Calculated properties

EAM (force field) predicts that Mg2CoAl3 in P63/mmc (remark: without LO-TO splitting) has a highest-frequency Γ mode without LO–TO splitting of 373 cm-1.

optB88-vdW predicts that SrCaGa2 in Amm2 has a calculated energy band gap of 0.00 eV.

r2SCAN+rVV10 gives orthorhombic NiSi in Pnma (+2% uniaxial deformation along [100]) a volume of 11.9 A^3/atom. In experiments on unstrained NiSi (Pnma), the volume is 12.10 Å³/atom (diffraction).

PBEsol predicts that Ag$_3$Ni$_2$Ti$_3$ in P$\bar{6}$2m has an E$_{form}$ of -0.18 eV atom⁻¹.

LDA gives Ru$_2$LaSiGeN in I4mm a calculated energy band gap of 0.00 eV.

r2SCAN gives InCuNiZr in F$\bar{4}$3m a D(E) averaged from about 0.2 eV below to about 0.2 eV above E$_F$ of 0.411 states/eV per atom and a Fermi-surface average of v$_F$ of 4.108 10⁵ m/s.

r2SCAN gives BeHg3SeTe3 in R3m (remark: without LO-TO splitting) a highest-frequency Γ mode without LO–TO splitting of 458 cm-1.

r2SCAN predicts that ZnHg$_2$Sn$_2$S$_5$ in I$\bar{4}$m2 has an electron effective mass of 1.26 mₑ.

MEAM (force field) predicts that bcc Li (+1.2% uniaxial deformation along [001]) has an energy difference ΔE with respect to the unstrained lattice of 0.615 meV/atom and a uniaxial tensile stress (negative in compression) of 0.062 GPa.

MACE-MPA-0 (machine-learned potential) gives SnHgAu$_2$SeTe$_3$ in Cm an E$_{form}$ of -0.15 eV atom⁻¹.

CHGNet 0.3.0 (machine-learned potential) predicts that SnO in P2$_1$3 has a volume of 18.9 A^3/atom. Measurements on SnO (P4/nmm) find a volume of 18.13 Å³/atom (296 K, diffraction).

PBEsol+D3(BJ) gives Cd$_3$HgS$_3$Se in R3m an E$_{form}$ of -0.50 eV atom⁻¹.

LDA predicts that Al$_2$CuAg in Cmme has a volume of 14.3 A^3/atom.

HSE06 gives AlNaS$_2$ in R$\bar{3}$m a calculated min. direct gap of 4.086 eV.

PBE0 gives Al$_2$InAs$_3$ in Imm2 a calculated min. direct gap of 2.504 eV.

HSE06 predicts that Y$_2$AsO$_2$ in I4/mmm has a lowest optical-branch frequency at the BZ center (negative for an imaginary mode) of 65.85 cm-1.

vdW-DF-cx predicts that AgRb$_2$Sb in Cmcm (remark: doubtful) has a directionally averaged hole effective mass (harmonic mean) of 2.077 mₑ.

r2SCAN+D4 predicts that Li$_2$KPS$_4$ in I$\bar{4}$2m (at the lattice parameters of KLi$_2$AsS$_4$) has a calculated min. direct gap of 2.877 eV.

WC gives Sc2Ru4ZnGa in P4/mmm (remark: doubtful: it includes the strain energy of another functional's geometry) an E$_{form}$ of -0.28 eV atom⁻¹.

r2SCAN+D3(BJ)-ATM predicts that ThCa$_2$S$_4$ in Cmmm (remark: without LO-TO splitting) has a highest-frequency Γ mode without LO–TO splitting of 288 cm-1.

LDA predicts that TiSiO4 in Cmmm has a lowest optical-branch frequency at the BZ center (negative for an imaginary mode) of 118.7 cm-1.

HSE06 gives Cs2TaOBrF4 in I4mm a calculated min. direct gap of 5.404 eV.

r2SCAN gives ordered Ba$_{0.2}$Ca$_{0.8}$Te in C2/m a volume of 34.7 A^3/atom.

HSE06 predicts that AlGa$_2$AgLa in I$\bar{4}$m2 (remark: without LO-TO splitting) has a highest-frequency Γ mode without LO–TO splitting of 261 cm-1.